First-principles data

L12 Ni3Ge, -4.5% biaxial strain parallel to (111) by r2SCAN → atomic volume 10 Å³ per atom
2H-tungsten diselenide by rVV10 → lowest zone-center optical phonon frequency (negative if imaginary) 20.92 1/cm
ZnHg5S5Te in Cm by r2SCAN0 → computed electronic band gap 1.4 eV
BaCu2As2 in P4/nmm, on the lattice of BaCu2Sb2 by PBEsol → mean NN distance 2.768 Å, mean first-shell distance ⟨R⟩ for the As site 2.634 Å
RhIr2Ru3Mo2 in Amm2 by HSE06 → electronic density of states near the Fermi level (within about 0.2 eV) 0.323 states/eV per atom
GaMnIr2 in P4/mmm by optB86b-vdW → total magnetic moment per atom 1.0 μ_B/atom
W3MoAl2C2 in P3m1, on the lattice of Nb3MoAl2C2 by PBEsol (remark: doubtful) → c-axis electron-phonon resistivity at 300 K 105.9 micro-ohm cm
CdTlNaS2 in C2/m by r2SCAN → compression modulus 27 GPa
CrBa2SbO6 in Fm-3m by PBEsol+U → atomic volume 13 Å³ per atom
PdPtTi6 in Pm-3 by PBEsol (remark: without LO-TO splitting) → highest phonon wavenumber at q = 0 (without LO–TO splitting) 300 1/cm
AgNb2 in P4/nmm by PBEsol → electronic density of states near the Fermi level (within about 0.4 eV) 0.861 states/eV per atom, maximum zone-centre phonon frequency ω_max of the modelled cell 231.1 1/cm
Ti2GeO in R3m by r2SCAN → formation energy per atom -1.4 eV/atom
C49 titanium disilicide, (100) biaxial strain, ε_∥ = +2%, ε_⊥ = 0 by SevenNet-0 (machine-learned potential) → elastic strain energy 9.362 meV/atom, average in-plane stress (σ_xx + σ_yy)/2 (tensile > 0) 4.944 GPa
InGa2AlAs4 in Amm2 by PBEsol+D3(BJ) → formation energy per atom -0.2 eV/atom
B7NP6 in R3 by PBEsol → single-crystal elastic constant C13 51.37 GPa, single-crystal elastic constant C33 461.3 GPa, single-crystal elastic constant C44 162.0 GPa, Poisson's ratio (Hill) 0.141, estimated Vickers hardness (empirical correlation) 26.50 GPa, longitudinal wave speed c_L in a polycrystal 11.67 km s⁻¹
AlCo2Pt in I-4m2 by AM05 → formation energy per atom -0.4 eV/atom
AlPtGe in F-43m by r2SCAN+SOC → atomic volume 17 Å³ per atom
6H-silicon carbide, +0.8% biaxial strain parallel to (0001) by PET-OMat-S (machine-learned potential) → atomic volume 11 Å³ per atom [observed: unstrained SiC (6-layer polytype, P63mc): volume = 10.36 Å³/atom (diffraction)]
Al2InScN4 in C2/m by PBEsol → CBM effective mass 0.57 m_e
CrC4 in P4/mnc by PBEsol → total magnetic moment per atom 0.5 μ_B/atom
Bi2In2NiAg in F222 by PET-OMat-S (machine-learned potential) → compression modulus 62 GPa
LiAg2SbS4 in I-4 by HSE06 → computed electronic band gap 2.0 eV
Al2GaAs2P in Cm by HSE06 → computed minimum direct band gap 2.274 eV
In2N in R-3m by r2SCAN-L → atomic volume 18 Å³ per atom
Cd6S2Te3Se in P1, on the lattice of Hg6S2Te3Se by PBEsol → computed electronic band gap 0.5 eV
In6PSb3As2 in C2 by r2SCAN → average distance between As and its 4 nearest neighbours 2.661 Å, average distance between Sb and its 4 nearest neighbours 2.818 Å
Cs2AgGaCl6 in Fm-3m by PBEsol → computed electronic band gap 0.7 eV
SnAu2Sb2 in R-3m by HSE06 (remark: doubtful: it includes the strain energy of another functional's geometry) → formation energy per atom 0.0 eV/atom
Co2MoW2Ta in Fmm2 by HSE06 → electronic density of states near the Fermi level (within about 0.2 eV) 0.454 states/eV per atom
SrPd2Al in Pmmn by r2SCAN → ρ(300 K) 11 micro-ohm cm
TaCoGe in P4/nmm by SevenNet-l3i5 (machine-learned potential) (remark: without LO-TO splitting) → highest phonon wavenumber at q = 0 (without LO–TO splitting) 286 1/cm
stannite ZnAg2SiSe4 by PBEsol → formation energy per atom -0.3 eV/atom